DFT results

Compound  Symmetry  Theory  Remark  Formation energy [eV atom⁻¹]  measured
Hf4Ti4C5  C2/m, no. 12  WC  doubtful: it includes the strain energy of another functional's geometry  -0.78  -
Zr3S4Se2  C2/m, no. 12  PBE+D3(BJ)  -  -1.56  -
Sn5SiGe6  P31m  PW91  doubtful: it includes the strain energy of another functional's geometry  0.05  -
HgTeWO6  P-421m  PBE  -  -1.34  -
InAlO3  Cm, no. 8  PBE  -  -2.14  -
Zr3Si3N8  R3, no. 146  PET-OMAD-S (machine-learned potential)  -  -1.24  -
Y2Ni2Al  Immm  PBEsol  -  -0.54  -
Au2AgSn  Cmcm, no. 63  optB86b-vdW  doubtful: it includes the strain energy of another functional's geometry  -0.07  -
ordered In0.75Ga0.25Sb  P-43m, no. 215  r²SCAN  doubtful: it includes the strain energy of another functional's geometry  -0.24  -
Pb3C2Ge  P3m1, no. 156  PET-OMat-S (machine-learned potential)  -  1.15  -
Al3GaAs4  P-43m  PET-MAD-S 1.6 (machine-learned potential)  -  -0.57  -
ordered Cd0.5Zn0.5Te  P3m1, no. 156  PBEsol  -  -0.36  -
cristobalite-type boron phosphate  -  LDA  -  -2.57  -
vulcanite (copper monotelluride)  Pmmn, no. 59  PET-MAD-S 1.6 (machine-learned potential)  doubtful: it includes the strain energy of another functional's geometry  -0.07  formation enthalpy = -23.5 kJ/mol (give or take 0.016, at 298 K, from the electromotive force of cells)
cuprite-type silver oxide  -  LDA  doubtful: it includes the strain energy of another functional's geometry  -0.05  formation enthalpy = -31 kJ/mol (cubic, 298 K)
Ge2BiSb3Te8  Cm, no. 8  MACE-MPA-0 (machine-learned potential)  doubtful: it includes the strain energy of another functional's geometry  -0.16  -